tetragonal AgTlTe2 (space group I-4m2) by r2SCAN meta-GGA => a-axis lattice constant 3.579 Å, length of lattice vector c 18.73 Å, density ρ 7.859 g/cm3, mean nearest-neighbour distance 2.993 Å [expt.: a = 3.92, c = 15.22 Å (diffraction)]
TaWS2Se2 (space group P3m1), +1.5% biaxial strain in the (0001) plane by PBE+D3(BJ) => a-axis lattice constant 3.339 Å, length of lattice vector c 12.30 Å, density ρ 8.204 g/cm3, mean nearest-neighbour distance 2.491 Å, shortest center-to-vertex distance in the S coordination polyhedron 2.437 Å, first-shell S bond distance (max.) 2.461 Å
Th2S3-type Ti2O3 by DFT (PBE) => a-axis lattice constant 7.878 Å, b-axis length 2.853 Å, length of lattice vector c 8.194 Å, density ρ 5.184 g/cm3, mean nearest-neighbour distance 2.053 Å, shortest center-to-vertex distance in the O coordination polyhedron 2.001 Å [expt.: a = 7.824, b = 2.85, c = 8.121 Å (powder, synchrotron X-ray diffraction, on the paper's own axes); Ti2O3 (trigonal, R-3c): density 4.6 g/cm³]
orthorhombic ordered SnS1.5Se0.5 (space group Pmc21), -1% axial strain in the [010] direction by PBE+D3(BJ) => a-axis lattice constant 3.719 Å, b-axis length 6.352 Å, length of lattice vector c 11.85 Å, density ρ 4.894 g/cm3, mean nearest-neighbour distance 2.595 Å, shortest center-to-vertex distance in the S coordination polyhedron 2.568 Å